formula, symmetry, case, functional, mean atomic volume [Å³ per atom], expt.
Y₃InS₆, No. 146, -, r2SCAN+rVV10+SOC, 24.4, -
K₂Li₂SeS, No. 74, -, PET-OMAD-S (machine-learned potential), 22.4, -
tellurium, No. 152, +1% uniaxial strain along [0001], PET-OMat-S (machine-learned potential), 35.3, unstrained Te (P3121): volume 33.94 Å³/atom (diffraction)
CaLaCoCu, No. 38, -, HSE06, 22.9, -